Computed values

When tetragonal tungsten trioxide [#130] is calculated with r2SCAN meta-GGA, the ρ is 7.084 g/cm^3, the average nearest-neighbor distance ⟨dNN⟩ is 1.830 angstrom, the unit-cell edge length a is 5.243 angstrom, the c-axis length is 7.907 angstrom and the shortest W–X distance (X any atom) is 1.757 angstrom. In experiments on it, a = 5.288, c = 7.863 Å (diffraction). In experiments on WO3 (P21/c), the density is 7.16 g/cm³.
We ran DFT (PBE) on platinum silicide [#186] and found that its ρ is 9.481 g/cm^3, its average nearest-neighbor distance ⟨dNN⟩ is 2.344 angstrom, its unit-cell edge length a is 3.592 angstrom, its c-axis length is 6.995 angstrom and its shortest Pt–X distance (X any atom) is 2.344 angstrom. Measurements on PtSi (MnP type, Pnma) find a density of 12.394 g/cm³ (X-ray density).
When InBPAs [#25] is calculated with DFT (PBE), the ρ is 4.955 g/cm^3, the average nearest-neighbor distance ⟨dNN⟩ is 2.223 angstrom, the unit-cell edge length a is 3.628 angstrom, the b-axis length is 3.737 angstrom, the c-axis length is 5.722 angstrom and the average B-site bond length (4 nearest neighbors) is 2.139 angstrom.
When LaReZn2 [#123] is calculated with DFT (PBEsol), the ρ is 10.39 g/cm^3, the average nearest-neighbor distance ⟨dNN⟩ is 2.639 angstrom, the unit-cell edge length a is 3.391 angstrom, the c-axis length is 6.336 angstrom and the average Re-site bond length (8 nearest neighbors) is 2.678 angstrom.
When Li3Hg [#225] is calculated with DFT (PBEsol), the ρ is 5.492 g/cm^3.
When NiFeSeTe [Pmm2] is calculated with rev-vdW-DF2, the ρ is 6.833 g/cm^3, the average nearest-neighbor distance ⟨dNN⟩ is 2.388 angstrom, the unit-cell edge length a is 3.665 angstrom, the b-axis length is 3.698 angstrom, the c-axis length is 5.757 angstrom and the average Ni-site bond length (8 nearest neighbors) is 2.518 angstrom.
We ran DFT (PBEsol) on molybdenum phosphide [#194] (input structure in space group P63mc) and found that its ρ is 7.456 g/cm^3, its average nearest-neighbor distance ⟨dNN⟩ is 2.441 angstrom, its unit-cell edge length a is 3.194 angstrom, its c-axis length is 6.398 angstrom and its shortest Mo–X distance (X any atom) is 2.441 angstrom. When MoP (hexagonal, P-6m2) is measured, the density is 7.34 g/cm³ (298 K).
We ran DFT (PBE) on WGeSi [I4mm] and found that its ρ is 10.82 g/cm^3, its average nearest-neighbor distance ⟨dNN⟩ is 2.649 angstrom, its unit-cell edge length a is 3.287 angstrom, its c-axis length is 8.084 angstrom and its average W-site bond length (10 nearest neighbors) is 2.684 angstrom.
We ran DFT (PBEsol) on TiCo3 [#139] and found that its ρ is 8.281 g/cm^3, its average nearest-neighbor distance ⟨dNN⟩ is 2.506 angstrom, its unit-cell edge length a is 3.544 angstrom, its c-axis length is 7.173 angstrom and its average Co-site bond length (12 nearest neighbors) is 2.516 angstrom.
We ran rev-vdW-DF2 on Sn2Pd [#139] and found that its ρ is 8.662 g/cm^3, its average nearest-neighbor distance ⟨dNN⟩ is 2.885 angstrom, its unit-cell edge length a is 3.252 angstrom, its c-axis length is 12.47 angstrom and its average Sn-site bond length (4 nearest neighbors) is 2.885 angstrom.
When TaNbW2Si8 [Cmm2] (Cmm2 order with 25% unlike pairs) is calculated with DFT (PBEsol), the ρ is 8.607 g/cm^3, the average nearest-neighbor distance ⟨dNN⟩ is 2.630 angstrom, the unit-cell edge length a is 4.577 angstrom, the b-axis length is 7.986 angstrom and the c-axis length is 18.29 angstrom.
When SrScCu10 [#191] is calculated with DFT (PBE), the ρ is 6.992 g/cm^3, the average nearest-neighbor distance ⟨dNN⟩ is 2.568 angstrom, the unit-cell edge length a is 5.074 angstrom, the c-axis length is 8.182 angstrom and the average Sc-site bond length (18 nearest neighbors) is 3.132 angstrom.